Computed values

| crystal | symmetry | functional | result | experiment |
|---|---|---|---|---|
| KNaTaNbO₆ | R3̄ | hybrid DFT (HSE06) | calculated Eg^dir 5.87 eV | - |
| Y₂SiI₂ | P3̄m1 | hybrid DFT (HSE06) | calculated Eg^dir 0.88 eV | - |
| CsYCdSe₃ | Cmcm | hybrid DFT (HSE06) | calculated Eg^dir 3.11 eV | optical gap 2.54 eV (for light along the 11.1 Å axis, at an unstated temperature, by optical absorption, on a single crystal) |
| Cs2GeBr6 | Fm-3m | hybrid DFT (HSE06) | calculated Eg^dir 2.17 eV; mass density 4.09 g/cm3 | - |
| CaUO₄ | R3̄m | hybrid DFT (HSE06) | calculated Eg^dir 4.13 eV | - |
| Cs₂AgBiCl₆ | P3̄m1 | hybrid DFT (HSE06) | calculated Eg^dir 4.23 eV | - |
| AgBiSBr₂ | Cmcm | hybrid DFT (HSE06) | calculated Eg^dir 1.32 eV | - |
| CoThI₅F | P1 | r²SCAN+U | calculated Eg^dir 2.27 eV | - |
| Cs₂SrPbSn₃ | P2₁/m | hybrid DFT (HSE06) | calculated Eg^dir 1.44 eV | - |
| IrAsP | P2₁/c | DFT (r2SCAN) | calculated Eg^dir 1.21 eV | - |
| KCu₂P | R3̄m | DFT (r2SCAN) | calculated Eg^dir 1.46 eV | - |
| Na₇Ge₂SbO₁₀ | C2/m | hybrid DFT (HSE06) | calculated Eg^dir 4.06 eV | - |
| PBr₇Cl₁₀ | R3 | r²SCAN+D3 | calculated Eg^dir 2.24 eV | - |
| NaAuSe | Cmcm | hybrid DFT (HSE06) | calculated Eg^dir 2.79 eV | - |
| InIrS | P2₁/c | hybrid DFT (HSE06) | calculated Eg^dir 0.64 eV | - |
| SCl₂·H₂O | P2₁ | r²SCAN+D4 | calculated Eg^dir 2.50 eV | - |